Simulation summary

crystal; symmetry; system; theory; volume per atom [Å³/atom]; measured
Ni2PCl; P-4m2; -; PET-OMat-S (machine-learned potential); 15.7; -
Ga2AlAs2Sb; I-4m2; -; DFT-PBE; 25.7; -
wurtzite CuCl; P63mc; -; revPBE; 20.9; volume 21.25 Å³/atom (diffraction)
WMoO6; Cmm2; +1.5% uniaxial deformation along [001]; DFT-PBEsol; 14.0; -
InGaAsP; Pmc21; -; PET-OMat-S (machine-learned potential); 25.0; -
SrCaPb2O6; I-42m; -; DFT (LDA); 13.9; -
PtPdNi2; C2/m; +1% uniaxial deformation along [100]; DFT-PBEsol; 12.9; -
Ti2O3; R-3c; -; SevenNet-l3i5 (machine-learned potential); 10.6; volume 10.44 Å³/atom (diffraction)
TlYSn2O6; I-42m; -; MACE-MPA-0 (machine-learned potential); 13.7; -
KBaHfBiO6; F-43m; at 12 GPa; PET-OMAD-S+D3(BJ) (machine-learned potential); 13.2; -
c-ZrO2; -; at 12 GPa; DFT-PBEsol; 10.3; ZrO2 (Fm-3m) at ambient pressure: volume 11.34 Å³/atom (diffraction)
Mg2SSe; P-4m2; +0.5% uniaxial deformation along [110]; CHGNet 0.3.0 (machine-learned potential); 25.1; -
cubic Rb2SiF6; Fm-3m; +0.5% uniaxial strain along [001]; DFT-PBEsol; 16.5; -
AuIn; P4/mmm; -; DFT-PBEsol; 20.0; -
IrZrP2; P4/nmm; -; DFT-r2SCAN; 16.0; -
TiW5; Cmmm; at 3 GPa; DFT-PBE; 16.0; -